DFT results

Crystal, Symmetry, Theory, Remark, Result, measured
hexagonal Y7Pt3, P63mc, r2SCAN, -, largest atomic moment 0.21 μB; magnetisation 0.11 T; size of the spin polarisation at Fermi level 24 %; lead of parallel spins over the best other order 8 meV per magnetic atom, -
orthorhombic Mn2O3(OH), Pmn21, r2SCAN+rVV10, -, largest atomic moment 3.15 μB; magnetisation 0.07 T; size of the spin polarisation at Fermi level 39 %; lead of parallel spins over the best other order -15 meV per magnetic atom, -
orthorhombic MnGeO4, Pnc2, r2SCAN, -, largest atomic moment 2.42 μB; magnetisation 0.00 T; lead of parallel spins over the best other order -19 meV per magnetic atom, -
tetragonal Ba2HoWO6, I4/mmm, r2SCAN+U, 4f moments left out, largest atomic moment 0.41 μB; magnetisation 0.00 T; lead of parallel spins over the best other order -28 meV per magnetic atom, -
monoclinic Fr3NiCl5, C2/m, r2SCAN+U, -, largest atomic moment 1.66 μB; magnetisation 0.00 T; lead of parallel spins over the best other order -6 meV per magnetic atom, -
NiFeF6, R-3, r2SCAN, -, largest atomic moment 3.82 μB; magnetisation 0.00 T; lead of parallel spins over the best other order -15 meV per magnetic atom, -
NaNd2RuO6, P21/c, r2SCAN, 4f moments left out, largest atomic moment 1.59 μB; magnetisation 0.00 T; lead of parallel spins over the best other order -10 meV per magnetic atom, "ordered moment 2.31 μB (for Nd, at 4 K, by neutron diffraction, on a powder)"
monoclinic Li5Al3V2O10, C2/m, r2SCAN+U, -, largest atomic moment 1.51 μB; magnetisation 0.00 T; lead of parallel spins over the best other order -36 meV per magnetic atom, -
tetragonal Rh2CrGe, I4/mmm, r2SCAN, -, largest atomic moment 2.85 μB; magnetisation 0.00 T; size of the spin polarisation at Fermi level 0.0 %; lead of parallel spins over the best other order -193 meV per magnetic atom, -
rhombohedral RaTcI6, R-3m, r2SCAN+rVV10, -, largest atomic moment 2.28 μB; magnetisation 0.00 T; lead of parallel spins over the best other order -18 meV per magnetic atom, -
tetragonal CeOsGe, P4/nmm, r2SCAN, -, largest atomic moment 0.75 μB; magnetisation 0.00 T; size of the spin polarisation at Fermi level 0.0 %; lead of parallel spins over the best other order -4 meV per magnetic atom, -
orthorhombic Na2CoS2, Ibam, r2SCAN+rVV10, -, largest atomic moment 2.17 μB; magnetisation 0.00 T; lead of parallel spins over the best other order -126 meV per magnetic atom, -
monoclinic Li4Ni3O6, C2/m, r2SCAN, -, largest atomic moment 1.58 μB; magnetisation 0.00 T; lead of parallel spins over the best other order -1 meV per magnetic atom, -
Mn2Cl5, C2/c, r2SCAN+U+rVV10, the magnetic order is undecided, largest atomic moment 4.14 μB; magnetisation 0.67 T; size of the spin polarisation at Fermi level 100 %; lead of parallel spins over the best other order 4 meV per magnetic atom, -
trigonal Tl2MnF6, P-3m1, PBE, -, largest atomic moment 2.38 μB; magnetisation 0.00 T; lead of parallel spins over the best other order -1 meV per magnetic atom, -
tetragonal Sr3FeRu2O9, P4/mmm, r2SCAN, -, largest atomic moment 3.59 μB; magnetisation 0.60 T; size of the spin polarisation at Fermi level 56 %; lead of parallel spins over the best other order 26 meV per magnetic atom, -
tetragonal Eu2RhH4, I4/mmm, r2SCAN, -, largest atomic moment 6.52 μB; magnetisation 1.76 T; size of the spin polarisation at Fermi level 86 %; lead of parallel spins over the best other order 14 meV per magnetic atom, -
tetragonal RbCrCl3, P4/mbm, r2SCAN+U, -, largest atomic moment 3.48 μB; magnetisation 0.37 T; lead of parallel spins over the best other order 5.9 meV per magnetic atom, -
K3NaFe2O8, P-3m1, r2SCAN+U, -, largest atomic moment 1.41 μB; magnetisation 0.00 T; lead of parallel spins over the best other order -1 meV per magnetic atom, -
tetragonal VFeNi6, P4/mmm, r2SCAN+rVV10, -, largest atomic moment 3.29 μB; magnetisation 0.70 T; size of the spin polarisation at Fermi level 3 %; lead of parallel spins over the best other order 24 meV per magnetic atom, -
orthorhombic Fe3CrO6, Cmc21, r2SCAN+U, -, largest atomic moment 3.86 μB; magnetisation 0.22 T; lead of parallel spins over the best other order -166 meV per magnetic atom, -
Li2ReO3, C2/m, r2SCAN, -, largest atomic moment 0.72 μB; magnetisation 0.00 T; lead of parallel spins over the best other order -132 meV per magnetic atom, -
rhombohedral Mn5Se6, R-3m, r2SCAN, -, largest atomic moment 4.32 μB; magnetisation 0.15 T; size of the spin polarisation at Fermi level 85 %; lead of parallel spins over the best other order -73 meV per magnetic atom, -
orthorhombic NpVB4, Cmmm, r2SCAN, -, largest atomic moment 2.95 μB; magnetisation 0.55 T; size of the spin polarisation at Fermi level 72 %; lead of parallel spins over the best other order 8 meV per magnetic atom, -
monoclinic Li2Fe2OSe3, C2, r2SCAN, -, largest atomic moment 3.27 μB; magnetisation 0.00 T; lead of parallel spins over the best other order -432.1 meV per magnetic atom, -
CuBO3, R-3c, r2SCAN, -, largest atomic moment 0.97 μB; magnetisation 0.00 T; lead of parallel spins over the best other order -168 meV per magnetic atom, -
cubic SrMnO3, Pm-3m, r2SCAN+U+rVV10, -, largest atomic moment 2.49 μB; magnetisation 0.00 T; lead of parallel spins over the best other order -80 meV per magnetic atom, "ordered moment 2.6 μB (cubic, for Mn, 77 K)"
CaMoO3, Imma, r2SCAN, -, largest atomic moment 0.86 μB; magnetisation 0.00 T; size of the spin polarisation at Fermi level 0.0 %; lead of parallel spins over the best other order -101 meV per magnetic atom, -
tetragonal Pd3Pt, I4/mmm, r2SCAN, -, largest atomic moment 0.56 μB; magnetisation 0.35 T; size of the spin polarisation at Fermi level 56 %; lead of parallel spins over the best other order 11 meV per magnetic atom, -
orthorhombic PbFe2O4, Ama2, r2SCAN+U, -, largest atomic moment 3.67 μB; magnetisation 0.00 T; lead of parallel spins over the best other order -297 meV per magnetic atom, -
La2CuO4, Cmce, r2SCAN, -, largest atomic moment 0.50 μB; magnetisation 0.00 T; lead of parallel spins over the best other order -99 meV per magnetic atom, "ordered moment 0.5 μB (for Cu, neutron diffraction)"
tetragonal Mn4OF6, P42/nmc, r2SCAN+U, -, largest atomic moment 4.18 μB; magnetisation 0.00 T; lead of parallel spins over the best other order -26 meV per magnetic atom, -